r2SCAN+SOC predicts that HfTi2AlB (space group P4/mmm) has a formation energy from the elements of -0.43 eV atom⁻¹.
DFT (r2SCAN) predicts that Pd3MgCu2 (space group P-3m1) (on the lattice of Pd3AgCu2) has a mean nearest-neighbour (NN) spacing of 2.682 Å and an avg. NN distance at the Mg site (12 neighbors) of 2.734 Å.
r2SCAN+rVV10 gives NiMn (space group R-3m) a density of states within about 0.2 eV of the Fermi energy of 1.107 states/eV per atom, an average electron speed at the Fermi level of 2.337 10⁵ m/s, a spin polarization near the Fermi level of -21.06 % and a largest on-site spin moment of 3.317 μ_B.
rigid-ion Morse (force field) gives ilmenite-type MnGeO3 (space group R-3) a volume of 10.5 Å³/atom. Experiment gives MnGeO3 (Pbca) a volume of 12.07 Å³/atom (diffraction).